{"formula": "4H-SiC", "case": "started as P63mc", "xc": "GGA-PBE", "energy per atom referenced to the P3m1 structure [meV atom⁻¹]": -0.33}
{"formula": "monoclinic Ge₂GaSbTe₅", "sg": "Cm", "xc": "r²SCAN", "calculated band gap [eV]": 0.24}
{"formula": "tetragonal PbO", "sg": "P4₂/mmc", "xc": "r²SCAN", "C44 [GPa]": 22.61, "Poisson's ratio (Voigt–Reuss–Hill average)": 0.397, "vL (polycrystal) [km s⁻¹]": 3.028, "polycrystalline shear wave velocity [km s⁻¹]": 1.252, "Debye temperature derived from elastic moduli [K]": 156.2}
{"formula": "orthorhombic ZnNiZr₂Ge₂", "sg": "Immm", "case": "-2.4% biaxial strain in the (010) plane", "xc": "GGA-PBEsol", "average volume per atom [Å^3/atom]": 15.6}
{"formula": "orthorhombic NiPtCoW", "sg": "Pmmm", "case": "+0.8% biaxial strain in the (001) plane", "xc": "GGA-PBEsol", "calculated band gap [eV]": 0.00}
{"formula": "MgCdGe2P4", "sg": "I-4", "case": "+2.4% biaxial strain in the (001) plane", "xc": "vdW-DF", "electron effective mass [m_e]": 0.14}
{"formula": "hexagonal BN", "sg": "P6₃/mmc", "case": "started as NiAs type", "xc": "GW (G₀W₀@LDA)", "calculated band gap [eV]": 2.16, "experiment": "BN (hexagonal, P63/mmc): band gap = 6.4 eV (approximate)"}
{"formula": "CuZn2As2O8", "sg": "P-1", "case": "+1.5% biaxial strain in the (010) plane", "xc": "GGA-PBEsol", "a [Å]": 5.175, "b-axis length [Å]": 5.273, "c-axis length [Å]": 6.839, "density [g/cc]": 4.909, "average nearest-neighbor distance ⟨dNN⟩ [Å]": 1.768, "minimum first-shell distance around Cu [Å]": 1.908, "experiment": "unstrained CuZn2As2O8 (stranskiite, P-1): density = 5.23 g/cm³ (single crystal, measured specific gravity)"}
{"formula": "monoclinic Cd₄SrBaSi₄", "sg": "Cm", "case": "+3% biaxial strain in the (001) plane, other dimensions held", "xc": "GGA-PBEsol", "strain energy Es [meV atom⁻¹]": 16.39, "average in-plane stress (σxx + σyy)/2 (tensile > 0) [GPa]": 3.636}
{"formula": "tetragonal Zr₂SrBaO₆", "sg": "P4/mmm", "xc": "HSEsol", "calculated band gap [eV]": 4.73}
{"formula": "Hf3Zr5N8", "sg": "P-6m2", "case": "P-6m2 order with 12% unlike pairs", "xc": "r²SCAN", "E_f [eV per atom]": -1.95}
{"formula": "rhombohedral GaB₄N₃P₂", "sg": "R3m", "case": "+3% biaxial strain in the (0001) plane", "xc": "GFN1-xTB (tight binding)", "average volume per atom [Å^3/atom]": 10.1}
{"formula": "rhombohedral ordered Zr₀.₇₅Ti₀.₂₅Zn₂", "sg": "R3m", "case": "+2.25% uniaxial strain along [0001], other dimensions held", "xc": "GGA-PBEsol", "average DOS within approximately ±0.4 eV of the Fermi level [states/eV per atom]": 1.003, "strain energy Es [meV atom⁻¹]": 3.567, "axial stress under uniaxial loading (tensile positive) [GPa]": 4.178}
{"formula": "MnP-type PtSi", "xc": "GGA-PBE", "average volume per atom [Å^3/atom]": 15.4, "experiment": "volume = 14.95 Å³/atom (diffraction)"}
{"formula": "griceite (LiF)", "xc": "PET-OMAD-S (machine-learned potential)", "average volume per atom [Å^3/atom]": 8.0, "experiment": "volume = 8.17 Å³/atom (diffraction)"}
{"formula": "1T-HfS2", "sg": "P-3m1", "xc": "DFT-LDA", "electron effective mass [m_e]": 0.53}
{"formula": "RuSbS", "sg": "P21/c", "case": "-0.75% uniaxial strain along [010]", "xc": "GGA-PBEsol", "longest Ru bond length in the first coordination shell [Å]": 2.777, "average lateral strain [%]": 0.170}
{"formula": "B2 AlCo", "sg": "Pm3̄m", "xc": "r²SCAN", "remark": "without LO-TO splitting", "highest phonon wavenumber at q = 0 (without LO–TO splitting) [cm⁻¹]": 351}
{"formula": "monoclinic CuAu₂Co", "sg": "C2/m", "case": "+1% biaxial strain in the (100) plane", "xc": "DFT-LDA", "average DOS within approximately ±0.2 eV of the Fermi level [states/eV per atom]": 1.112, "average band velocity magnitude at EF [10⁵ m/s]": 2.522, "spin polarization near the Fermi level [%]": -73.24, "max. atomic spin moment ms [μ_B]": 1.625}
{"formula": "tetragonal Sn₂RbCsCl₆", "sg": "P4/mmm", "xc": "PET-OMat-S (machine-learned potential)", "average volume per atom [Å^3/atom]": 35.5}
{"formula": "Pt2Ni2GeSi3", "sg": "Pm", "case": "-2% biaxial strain in the (010) plane", "xc": "GGA-PBE", "longest Si bond length in the first coordination shell [Å]": 2.729, "out-of-plane strain ε⊥ for the (010) orientation [%]": 2.355}
{"formula": "W2IrPt", "sg": "Pmm2", "xc": "GGA-PBE", "a [Å]": 2.775, "b-axis length [Å]": 4.493, "c-axis length [Å]": 4.918, "density [g/cc]": 20.45, "average nearest-neighbor distance ⟨dNN⟩ [Å]": 2.756}
{"formula": "monoclinic VNb₂TaO₁₀", "sg": "Pm", "case": "-1% uniaxial strain along [100]", "xc": "CHGNet 0.3.0 (machine-learned potential)", "average volume per atom [Å^3/atom]": 13.9}
{"formula": "monoclinic Cd₂Si₂P₃I₃", "sg": "Cm", "case": "at 4 GPa", "xc": "DFT-LDA", "average volume per atom [Å^3/atom]": 21.4}